compound  space group  case  experiment  theory  remark  result
In2Ni3Ge  P6/mmm  -  -  DFT (PBEsol)  -  atomic volume 16 Å³ per atom
HfO2  P42/nmc  biaxially strained by -3.6% in the (001) plane  unstrained HfO2 (phase not stated): band gap 5.8 eV (approximate value)  HSE06 hybrid DFT  -  theoretical Eg 6.4 eV
GeSbTe3  R3m  under uniaxial strain of -2.4% in the [1-100] direction  -  rVV10  -  lowest optical-branch frequency at the BZ center (negative for an imaginary mode) 32.88 cm⁻¹
antiperovskite Mg3NSb  -  -  -  r2SCAN meta-GGA  without LO-TO splitting  ω_max(Γ) 461 cm⁻¹
CoSi  Pnma  +1% strain along the [010] axis, no transverse cell relaxation  unstrained CoSi (P213): highest zone-centre phonon 420 cm⁻¹ (single crystal, infrared reflectivity)  r2SCAN meta-GGA  without LO-TO splitting  ω_max(Γ) 459 cm⁻¹
CdHg2ZnTe4  P-4m2  +2% biaxial strain in the (110) plane  -  r2SCAN meta-GGA  without LO-TO splitting  ω_max(Γ) 171 cm⁻¹
Rh4TiTa3  I4/mmm  -  -  HSE06 hybrid DFT  -  atomic volume 15 Å³ per atom
AgRb5SOTe  P4mm  -  -  evGW0@r²SCAN  -  theoretical minimum direct band gap 3.252 eV
W2Nb2CN3  Pm  -  -  r2SCAN meta-GGA  -  electron-phonon coupling strength λ 0.271; electron mean free path λ (300 K) 10.84 nm
SnFe3Ge2  P6/mmm  -  -  PET-OMat-S (machine-learned potential)  -  compression modulus 104 GPa
W4SiC2P  P-6m2  -  -  BEEF-vdW  -  density of states within about 0.2 eV of the Fermi energy 0.565 states/eV per atom
MoW4Nb  C2/m  under uniaxial strain of +1.5% in the [010] direction  -  MACE-MPA-0 (machine-learned potential)  -  lowest optical-branch frequency at the BZ center (negative for an imaginary mode) 146.5 cm⁻¹
InNi3Ag2  R-3m  keeping the Mg2Ni3In lattice  -  WC  -  density of states within about 0.2 eV of the Fermi energy 0.795 states/eV per atom
Ba4P2O  Cmce  -0.5% biaxial strain in the (001) plane  -  r2SCAN meta-GGA  -  atomic volume 32 Å³ per atom
ordered Cd0.75Hg0.25Se  I-42m  -  -  DFT-LDA  without LO-TO splitting  ω_max(Γ) 200 cm⁻¹
SrRhGa  P4/nmm  -1.5% biaxial strain in the (001) plane  -  HSE06 hybrid DFT  -  theoretical Eg 0.0 eV
MgBaO2  P3121  -  -  HSE06 hybrid DFT  -  heat of formation -2.7 eV per atom
IBr3  P-1  pressurized to 2 GPa  -  r²SCAN+D3(BJ)  without LO-TO splitting  ω_max(Γ) 231 cm⁻¹
GaY3O6  Cmc21  pressurized to 4 GPa  GaY3O6 (Cmc21): a = 8.843, b = 11.098, c = 5.398 Å (powder, 295 K, X-ray diffraction, on the paper's own axes)  HSE06 hybrid DFT  -  lattice parameter along the a axis 8.753 angstrom; b 10.98 angstrom; unit cell dimension c 5.357 angstrom; crystallographic density Dx 5.579 g/cm3; avg. NN distance rNN 2.015 angstrom; min. Ga–1NN distance 1.823 angstrom
Rh4Co  C2/m  -  -  r2SCAN meta-GGA  doubtful  atomic volume 13 Å³ per atom
SrIr3B2  P6/mmm  -  -  DFT-LDA  -  density of states within about 0.2 eV of the Fermi energy 0.172 states/eV per atom
Sn2InCu6Rh3  C2/m  -  -  DFT (PBEsol)  -  density of states within about 0.4 eV of the Fermi energy 0.366 states/eV per atom; shear modulus (VRH average) 69.79 GPa; modulus of elasticity (Hill average) 184.2 GPa; highest phonon frequency at q = 0 for the cell used in the calculation 238.0 cm⁻¹; ΔH_mix relative to RhCu2In (P4/mmm) and RhCu2Sn (P4/mmm) -7.577 meV/atom; Voigt-Reuss-Hill Poisson ratio ν_VRH 0.320
Ir2TaZr  Pm  -  -  HSE06 hybrid DFT  -  atomic volume 17 Å³ per atom
InPdLi2  F-43m  -  -  DFT (PBEsol)  -  heat of formation -0.5 eV per atom